First-principles data

Crystal  Space group  System  Theory  Remark  Result  measured
C2ClNO  No. 2  at p = 6 GPa  HSE06+D3(BJ)  -  volume 13.1 Å³/atom  -
K2CaPbO4  No. 10  -  GGA-PBEsol  -  volume 15.6 Å³/atom  -
Mg2Zn2S3Te  No. 160  +1.5% isotropic strain within the (0001) plane  M05  -  calculated band gap 2.24 eV  -
Ga4P2AsSb  I-42m  -  GFN1-xTB (tight binding)  -  elastic constant C44 39.67 GPa; Poisson's ratio (Hill average) 0.285; Vickers hardness (empirical estimate) 4.757 GPa; longitudinal speed of sound in a polycrystal 4.775 km/s; transverse speed of sound in a polycrystal 2.618 km/s; elastic Debye temperature 300.1 K  -
Ti2PdN  No. 194  -  vdW-DF-cx  -  density of states within about 0.2 eV of the Fermi level 0.810 states/eV per atom  -
SrMgZnN2  No. 107  -  HSE12s  -  calculated smallest direct gap 1.109 eV  -
Li2Sr2BrCl5  No. 1  -  r²SCAN+rVV10  -  mean electron effective mass 0.42 m_e  -
GeSi3O8  No. 12  cell parameters taken from SnSi3O8  HSE06+BSE  -  refractive index at 589 nm with excitons 1.885  -
In4AlAs5  No. 160  -  r²SCAN  without LO-TO splitting  highest zone-center phonon frequency 359 cm-1  -
Y2Mn3NiGe4  C222  -  GGA-PBEsol  -  density of states within about 0.4 eV of the Fermi level 0.689 states/eV per atom; spin polarisation near the Fermi level -9.42 %; shear modulus (Hill average) 63.02 GPa; Young's modulus (Hill average) 161.8 GPa; highest zone-centre vibration of the computed cell 316.1 cm⁻¹; largest spin moment on one atom 2.276 μB  -
Ta2MoIr  No. 123  -  GGA-PBEsol  -  bulk modulus 269 GPa  -
TiFeNiAl  No. 216  +3% isotropic strain within the (001) plane  mBEEF  -  volume 12.7 Å³/atom  -
YPd2Ge2  I4/mmm  -  GAM  -  lowest optical phonon at the zone centre (negative if imaginary) 102.0 cm⁻¹  -
Sr5Te3SSe  No. 8  -  GGA-PBEsol  doubtful  mean electron effective mass 0.36 m_e  -
BeGePAs  No. 9  -  LDA  -  volume 18.0 Å³/atom  -
YTi2Mn3  No. 123  -  r²SCAN  doubtful  density of states within about 0.2 eV of the Fermi level 1.053 states/eV per atom; spin polarisation near the Fermi level -40.68 %; largest spin moment on one atom 3.621 μB  -
Mg3SSe2  Immm  at 2.5 GPa  PET-MAD-S 1.6 (machine-learned potential)  -  mean lattice thermal conductivity at 300 K 7.566 W/(m K); mean lattice thermal conductivity at 300 K with a single isotope of each element 7.755 W/(m K)  -
La4Ag3Zn  P4/mmm  at 4 GPa  revTPSS  -  density of states within about 0.2 eV of the Fermi level 1.048 states/eV per atom  -
CuPd2Sn  P4/mmm  -  GGA-PBEsol  doubtful: the cell and its end members may not have kept one structure  energy of mixing from Pd3Sn and Cu3Sn in the Pm-3m structure -43.46 meV/atom  -
Fe2NiSi  No. 44  -  SevenNet-0 (machine-learned potential)  -  volume 11.1 Å³/atom  -
GaAlSe2  No. 62  cell parameters taken from GaAlTe2  HSE  doubtful: a control may not isolate what it is meant to, or may not be quite as described  calculated band gap 2.24 eV  -
ZnSiSb2  No. 33  -  GGA-PBEsol  -  transverse speed of sound in a polycrystal 2.481 km/s; elastic Debye temperature 273.7 K  -
CaTiF6 (calcium hexafluorotitanate)  No. 225  -  GGA-PBEsol  -  volume 17.4 Å³/atom  CaTiF6 (R-3m): volume 16.99 Å³/atom (diffraction)
AgNi2AlO4  No. 121  +1.2% isotropic strain within the (110) plane  GGA-PBEsol  -  net magnetic moment 0.50 μB/atom  -